Simulation summary

[LDA] ZrTi2N3 in I4/mmm, +2% biaxial strain in the (001) plane: volume = 10.4 Å^3/atom
[LDA] RuCuAl6 in P-6m2, No. 187: volume = 14.8 Å^3/atom
[SevenNet-l3i5 (machine-learned potential)] Al3Ga2P3Sb2 in R3m, No. 160: volume = 24.1 Å^3/atom
[r²SCAN] ScAlNb2O8 in C222, +3.6% biaxial strain in the (010) plane: volume = 12.7 Å^3/atom
[r2SCAN+D3(BJ)] InGaPAs in R3m, +0.5% biaxial strain in the (0001) plane: volume = 24.2 Å^3/atom
[MACE-MPA-0 (machine-learned potential)] SrBaTi2O6 in Amm2, No. 38: volume = 12.9 Å^3/atom
[SevenNet-0 (machine-learned potential)] HfZrC2 in R-3m, No. 166: volume = 12.9 Å^3/atom
[SevenNet-l3i5 (machine-learned potential)] LaYAl2O6 in P4/mmm, -0.8% uniaxial strain along [001]: volume = 10.6 Å^3/atom
[LDA] Sr2SnNbO6 in P4/mmm, No. 123: volume = 13.0 Å^3/atom
[r²SCAN] NaAuC2N2 in R-3, No. 148, (0001) biaxial strain, ε = -1%: volume = 16.9 Å^3/atom
[PBE] manganese sulfide in R-3m, No. 166: volume = 16.9 Å^3/atom [experimental value: MnS (F-43m): volume 21.95 Å³/atom (diffraction)]
[PBEsol] SnGeTe2 in Cm, No. 8: volume = 28.5 Å^3/atom
[r²SCAN] InGa2Al2As5 in Cm, +1% biaxial strain in the (001) plane: volume = 24.1 Å^3/atom
[SevenNet-0 (machine-learned potential)] strontium iodide in Fm-3m, No. 225, (001) biaxial strain, ε = -1.5%: volume = 42.7 Å^3/atom [experimental value: unstrained SrI2 (Pbca): volume 41.18 Å³/atom (diffraction)]
[PET-OMAD-S (machine-learned potential)] ScAlN2 in C2/m, No. 12: volume = 9.8 Å^3/atom
[PBEsol] WMo3 in P4/mmm, +1.5% biaxial strain in the (001) plane: volume = 15.7 Å^3/atom
[LDA] AlBNP in P-6m2, No. 187: volume = 14.0 Å^3/atom
[LDA] Ga2SeTe2 in R-3m, No. 166: volume = 23.8 Å^3/atom
[PBE] W2MoSi6 in C2/m, +2.4% uniaxial strain along [001]: volume = 13.9 Å^3/atom
[PET-OMAD-S (machine-learned potential)] AuC6 in P6/mmm, No. 191, at 9 GPa: volume = 10.1 Å^3/atom
[rigid-ion Morse (force field)] SnGe2O6 in C2/c, +1% biaxial strain in the (001) plane: volume = 13.9 Å^3/atom
[PBEsol] zinc sulfate in F-43m, No. 216, at 1.5 GPa: volume = 19.3 Å^3/atom [experimental value: ZnSO4 (Pnma) at ambient pressure: volume 11.48 Å³/atom (diffraction)]
[PET-OMat-S (machine-learned potential)] Hf3Nb2N5 in R-3m, No. 166, -1% [1-100] uniaxial strain: volume = 11.4 Å^3/atom
[rev-vdW-DF2] PtPdSe4 in P21/c, No. 14: volume = 22.3 Å^3/atom
[PET-OMat-S (machine-learned potential)] As2Sb2S3Te3 in Cm (remark: doubtful: it relaxed to a cell whose proportions differ from the given one's by over 8%): volume = 30.5 Å^3/atom
[PBEsol] CoSb2 in Pnnm: volume = 19.6 Å^3/atom
[r²SCAN] tetrataenite (NiFe): volume = 11.1 Å^3/atom [experimental value: volume 11.49 Å³/atom (diffraction)]
[PBEsol] Yb2RbTlS2Se2 in R3m, -1.2% biaxial strain in the (0001) plane: volume = 25.9 Å^3/atom
[GFN1-xTB (tight binding)] Al2Ga2NP3 in R3m, at 1.5 GPa: volume = 19.4 Å^3/atom
[PBE] W2SO9 in Cmmm, No. 65: volume = 13.4 Å^3/atom
[PBEsol] RuCo2Si6 in Immm, No. 71, at 10 GPa: volume = 12.6 Å^3/atom
[PBE] SrCaF4 in R-3m, No. 166, (0001) biaxial strain, ε = -1.5%: volume = 15.1 Å^3/atom